First-principles data

GaBiS3 (P2_1/m) by HSE06 => theoretical band gap 2.2 eV
SiGe4C (P3m1) by HSEsol => theoretical band gap 0.0 eV
Ga2InCo4Mn (Pmmm) by PBEsol => theoretical band gap 0.0 eV
MoTiSi2 (Pmm2) by PBEsol+DMFT => theoretical band gap 0.0 eV
lithium tetraselenophosphate (Li3PSe4) (P-43m), in the unit cell of Li3PS4 by HSE06 => theoretical band gap 2.9 eV
Bi2BaO4 (R-3m) by HSE06 => theoretical band gap 2.0 eV
Be6S5O (P31m), under biaxial strain of +0.8% in the (0001) plane by HSE06 => theoretical band gap 4.5 eV
MoSSe (P3m1) by HISS+SOC => theoretical band gap 1.0 eV; vs measured: MoSSe (P3m1): optical gap = 1.68 eV (film, 1 layer, photoluminescence)
Cs3TaS2Se2 (Fmm2), +1% biaxial strain in the (001) plane by r2SCAN => theoretical band gap 2.9 eV
rhombohedral BiAlO3 (R3c), +1.6% biaxial strain in the (11-20) plane by PBEsol => theoretical band gap 2.8 eV
CdMgS2 (R3m), uniaxial strain ∥ [0001]: -0.5% by WC => theoretical band gap 1.9 eV
B2 rhodium aluminide (Pm-3m) by HSE12 => theoretical band gap 0.0 eV
Be3CdS3Se (Pmm2), +3% [100] uniaxial strain, lateral dimensions fixed by PBEsol => theoretical band gap 2.4 eV
W3Nb5 (P4/mmm) by HSE12 => theoretical band gap 0.0 eV
AlGaCu2 (C2/m) by HSE06 => theoretical band gap 0.0 eV
ZnCu2GeSe2Te2 (Fmm2), in the unit cell of Cu2CdGeSe2Te2 by optB86b-vdW => theoretical band gap 0.0 eV
Na2H6PtO6 (P-3) by DSH => theoretical band gap 7.1 eV
TiCoMo (Imma) by LDA => theoretical band gap 0.0 eV
AlGa3InAs2Sb3 (Cm) by GLLB-SC => theoretical band gap 0.4 eV
2H-CuGaO2 (P63/mmc) by B1WC => theoretical band gap 2.3 eV; vs measured: CuGaO2 (phase not stated): optical gap = 3.6 eV (direct absorption edge, at F and L points)
Pb3Ga3Ge2SbO14 (P321) by HSE06 => theoretical band gap 3.9 eV
IrAuSe2 (R-3m) by WC => theoretical band gap 0.5 eV
OsLiF6 (P312) by DD-PBE0 => theoretical band gap 6.1 eV
NiCo3Si8 (Pm-3m), under biaxial strain of +1.5% in the (110) plane by HISS => theoretical band gap 0.0 eV